DFT (r2SCAN) run on trigonal Ge₃N₄ [P31c, trigonal] finished: formation enthalpy = -0.2 eV atom⁻¹; vs measured: Ge3N4 (phase not stated): formation enthalpy -65.3 kJ/mol (298 K)
r²SCAN+U run on Sr3Ni2O5 [Immm] finished: total magnetic moment per atom = 0.0 μ_B/atom
hybrid DFT (HSE06) run on α-Mg₂SiO₄ finished: average volume per atom = 10 Å3/atom; vs measured: volume 10.34 Å³/atom (296 K, diffraction)
HSE06+D3 run on Ag2BeGeTe4 [I-4] finished: average volume per atom = 27 Å3/atom
DFT (r2SCAN) run on orthorhombic Mg₃V₂O₈ [Cmce, orthorhombic] finished: formation enthalpy = -2.9 eV atom⁻¹
DFT (r2SCAN) run on tetragonal Ba₄In₂N [I4₁/amd, tetragonal] finished: density = 5.42 g/cm^3, signed distance to the hull of all other phases (positive above) = 16 meV/atom, cohesion energy = 3.11 eV atom⁻¹, electronic DOS g(EF) = 0.55 per eV per atom
DFT (r2SCAN) run on rhombohedral Ca₂In₃Sn₃ [R-3m, rhombohedral] finished: resistivity ρ at 300 K = 20 μΩ·cm
DFT (r2SCAN) run on rhombohedral Er₇FeI₁₂ (11-20) [R-3, rhombohedral] (remark: 4f levels left out) finished: valence band maximum below the vacuum level = 4.1 eV
DFT (r2SCAN) run on tetragonal NbMn₃Ni₁₂ [P4/mmm, tetragonal] finished: formation enthalpy = -0.2 eV atom⁻¹
DFT (r2SCAN) run on tetragonal Nb₇Mo₅ [P4/mmm, tetragonal] finished: hyperbolic window width ΔE = 0.00 eV, CIE 1976 a,b chroma = 2, color coordinate L* = 81, CIELAB a* = 2, yellowness (b*) = -1, minimum principal-axis plasma energy ħω_p,min = 6.50 eV
DFT (r2SCAN) run on Nb5GaB2 [I4/mcm] finished: average volume per atom = 15 Å3/atom
hybrid DFT (HSE06) run on orthorhombic Y₂GeP [Cmcm, orthorhombic] (remark: without scattering by electrons; metallic, and in good metals electrons carry most of the heat; the lattice part leaves out scattering by electrons, so may be too high) finished: 300 K lattice thermal conductivity (LTC) along a from the Peierls–Boltzmann equation using HSE06 = 13.67 W m⁻¹ K⁻¹, phononic thermal conductivity κph parallel to the crystallographic b axis at 300 K from the BTE at the HSE06 level = 4.42 W m⁻¹ K⁻¹, lattice thermal conductivity along the c axis at 300 K (BTE, HSE06) = 12.62 W m⁻¹ K⁻¹, orientation-averaged phonon thermal conductivity at 300 K excluding phonon-isotope scattering (BTE with the HSE06 hybrid functional) = 10.58 W m⁻¹ K⁻¹, lattice thermal conductivity along the most conductive direction at 300 K from the Boltzmann transport equation with HSE06 = 13.67 W m⁻¹ K⁻¹
DFT (r2SCAN) run on tetragonal SrCd₄O₅ [I4/m, tetragonal] finished: average volume per atom = 14 Å3/atom
r²SCAN+rVV10 run on triclinic MgAuInSe₃ [P1, triclinic] finished: density = 5.97 g/cm^3, cohesion energy = 3.43 eV atom⁻¹
r²SCAN+rVV10 run on monoclinic RbNbCl₆ [C2/c, monoclinic] finished: formation enthalpy = -1.8 eV atom⁻¹
DFT (r2SCAN) run on Mg2NbN3 [C2/c] finished: density = 4.14 g/cm^3, signed distance to the hull of all other phases (positive above) = -165 meV/atom, cohesion energy = 5.28 eV atom⁻¹